- tetragonal RbFe$_{2}$O$_{2}$(PO$_{4}$) (space group I$\bar{4}$2d, no. 122): r²SCAN largest atom-resolved magnetic moment 3.44 μ_B, μ$_{0M}$ 0.00 T, energy gain of the FM state over the most stable alternative spin configuration -432 meV per magnetic atom
- monoclinic chromium(III) arsenate (CrAsO$_{4}$) (space group P2$_{1}$/c, no. 14): PBE+U largest atom-resolved magnetic moment 2.41 μ_B, μ$_{0M}$ 0.00 T, energy gain of the FM state over the most stable alternative spin configuration -11 meV per magnetic atom
- monoclinic Ba$_{4}$Zn$_{2}$Fe$_{2}$O$_{9}$ (space group C2, no. 5): r²SCAN largest atom-resolved magnetic moment 3.59 μ_B, μ$_{0M}$ 0.00 T, energy gain of the FM state over the most stable alternative spin configuration -231 meV per magnetic atom
- cubic MnPd$_{2}$Bi (space group Fm$\bar{3}$m, no. 225): r²SCAN+rVV10 largest atom-resolved magnetic moment 4.31 μ_B, μ$_{0M}$ 0.75 T, modulus of the electron spin polarization P(E$_{F}$) 9 %, energy gain of the FM state over the most stable alternative spin configuration 34 meV per magnetic atom
- cubic V$_{3}$Fe (space group Pm$\bar{3}$n, no. 223): r²SCAN largest atom-resolved magnetic moment 1.59 μ_B, μ$_{0M}$ 0.00 T, modulus of the electron spin polarization P(E$_{F}$) 0.0 %, energy gain of the FM state over the most stable alternative spin configuration -24 meV per magnetic atom
- hexagonal Mn$_{3}$Fe$_{3}$Si$_{2}$P (space group P$\bar{6}$2m, no. 189): PBE largest atom-resolved magnetic moment 2.77 μ_B, μ$_{0M}$ 1.40 T, modulus of the electron spin polarization P(E$_{F}$) 26 %, energy gain of the FM state over the most stable alternative spin configuration 114 meV per magnetic atom
- TlCrS2 (space group R-3m): r²SCAN (remark: the magnetic order is undecided) largest atom-resolved magnetic moment 2.83 μ_B, μ$_{0M}$ 0.42 T, energy gain of the FM state over the most stable alternative spin configuration 2 meV per magnetic atom; vs expt.: TlCrS2 (phase not stated): saturation moment per atom = 0.497 μB (powder, 3 K)
- tetragonal Eu$_{2}$CoO$_{4}$ (space group I4/mmm, no. 139): r²SCAN+rVV10 largest atom-resolved magnetic moment 6.29 μ_B, μ$_{0M}$ 1.81 T, modulus of the electron spin polarization P(E$_{F}$) 98 %, energy gain of the FM state over the most stable alternative spin configuration 5 meV per magnetic atom
- cubic KFe$_{4}$Bi$_{12}$ (space group Im$\bar{3}$, no. 204): r²SCAN largest atom-resolved magnetic moment 2.80 μ_B, μ$_{0M}$ 0.24 T, modulus of the electron spin polarization P(E$_{F}$) 26 %, energy gain of the FM state over the most stable alternative spin configuration 9 meV per magnetic atom
- tetragonal EuMg$_{2}$In$_{5}$ (space group P4/mmm, no. 123): PBE largest atom-resolved magnetic moment 6.81 μ_B, μ$_{0M}$ 0.00 T, modulus of the electron spin polarization P(E$_{F}$) 0.0 %, energy gain of the FM state over the most stable alternative spin configuration -14 meV per magnetic atom
- orthorhombic HfFeP (space group Pnma, no. 62): r²SCAN largest atom-resolved magnetic moment 2.13 μ_B, μ$_{0M}$ 0.00 T, modulus of the electron spin polarization P(E$_{F}$) 0.0 %, energy gain of the FM state over the most stable alternative spin configuration -49 meV per magnetic atom
- Cs3Cr2H3F6 (space group P3m1): r²SCAN+rVV10 largest atom-resolved magnetic moment 2.34 μ_B, μ$_{0M}$ 0.00 T
- cubic BaOsO$_{3}$: r²SCAN largest atom-resolved magnetic moment 0.88 μ_B, modulus of the electron spin polarization P(E$_{F}$) 28 %
- monoclinic CuMnF$_{5}$ (space group C2/c, no. 15): r²SCAN largest atom-resolved magnetic moment 3.20 μ_B, μ$_{0M}$ 0.38 T, energy gain of the FM state over the most stable alternative spin configuration -46 meV per magnetic atom
- triclinic AgFe$_{3}$Se$_{5}$ (space group P1, no. 1): HSE06 largest atom-resolved magnetic moment 3.72 μ_B, μ$_{0M}$ 0.00 T
- monoclinic GdVWO$_{6}$ (space group Pc, no. 7): r²SCAN largest atom-resolved magnetic moment 6.85 μ_B, μ$_{0M}$ 0.00 T, energy gain of the FM state over the most stable alternative spin configuration -27 meV per magnetic atom
- Cr2GaN (space group P63/mmc): PBEsol largest atom-resolved magnetic moment 1.00 μ_B, μ$_{0M}$ 0.00 T, modulus of the electron spin polarization P(E$_{F}$) 0.0 %, energy gain of the FM state over the most stable alternative spin configuration -27 meV per magnetic atom; vs expt.: ordered moment = 1.56 μB (for Cr, 6 K, neutron powder diffraction)
- orthorhombic Na$_{4}$CoO$_{4}$ (space group Cmcm, no. 63): r²SCAN+U largest atom-resolved magnetic moment 3.03 μ_B, μ$_{0M}$ 0.00 T, energy gain of the FM state over the most stable alternative spin configuration -16.2 meV per magnetic atom
- RbMn2ScTe4 (space group Fmm2): r²SCAN+rVV10 largest atom-resolved magnetic moment 4.33 μ_B, μ$_{0M}$ 0.00 T, energy gain of the FM state over the most stable alternative spin configuration -57 meV per magnetic atom
- monoclinic Li$_{5}$Cr$_{2}$H$_{13}$ (space group C2/m, no. 12): r²SCAN largest atom-resolved magnetic moment 0.85 μ_B, μ$_{0M}$ 0.15 T
- CeCo3B2 (space group P6/mmm, No. 191): r²SCAN largest atom-resolved magnetic moment 0.73 μ_B, μ$_{0M}$ 0.00 T, modulus of the electron spin polarization P(E$_{F}$) 40 %, energy gain of the FM state over the most stable alternative spin configuration -24 meV per magnetic atom
- monoclinic Ti$_{6}$O$_{11}$ (space group Pm, no. 6): r²SCAN+U largest atom-resolved magnetic moment 0.58 μ_B, μ$_{0M}$ 0.05 T, modulus of the electron spin polarization P(E$_{F}$) 12 %, energy gain of the FM state over the most stable alternative spin configuration 11 meV per magnetic atom
- tetragonal GdZnAsO (space group P4/nmm, no. 129): r²SCAN largest atom-resolved magnetic moment 6.85 μ_B, μ$_{0M}$ 0.00 T, energy gain of the FM state over the most stable alternative spin configuration -5 meV per magnetic atom
- orthorhombic Mn$_{4}$FeSb$_{5}$ (space group Cmcm, no. 63): PBE largest atom-resolved magnetic moment 2.96 μ_B, μ$_{0M}$ 0.57 T, modulus of the electron spin polarization P(E$_{F}$) 16 %, energy gain of the FM state over the most stable alternative spin configuration -31 meV per magnetic atom